Calculated properties

vdW-DF-cx gives hexagonal NiSe ((11-20) in-plane biaxial strain of +1%) a mean atomic volume of 15.5 Å3/atom. When unstrained NiSe (P63/mmc) is measured, the volume is 15.55 Å³/atom (diffraction).
GGA-PBE gives Ta6V3Fe3B2 in No. 44 a calculated E_g sampled on the k-grid (possibly larger than the full-zone gap, set to 0 when less than 0.1 eV) of 0.00 eV.
LDA+SOC predicts that WTaGeSi3 in No. 99 (remark: doubtful: it includes the strain energy of another functional's geometry) has a formation energy per atom of -0.35 eV per atom.
PET-OMat-S (machine-learned potential) gives HfTa5C6 in No. 164 (ε_[0001] = -1.2%, uniaxial) a mean atomic volume of 11.4 Å3/atom.
TPSS predicts that Sc2BiAlO6 in P-6m2 has a calculated electronic band gap of 1.88 eV.
GGA-PBE predicts that Ho3Fe6Zn2 in No. 229 has a formation energy per atom of -0.09 eV per atom.
GGA-PBEsol gives HfNbN2 in No. 187 (under an applied pressure of 5 GPa) a lattice constant a of 3.005 Å, a c lattice constant of 5.466 Å, a calculated density of 11.63 g/cm3, a mean nearest-neighbour (NN) spacing of 2.198 Å, a d_min(Hf–first shell) of 2.230 Å and a d_max from Hf to its first coordination shell of 2.230 Å.
GGA-PBEsol gives BeGeP2 in R3m a mean atomic volume of 17.4 Å3/atom.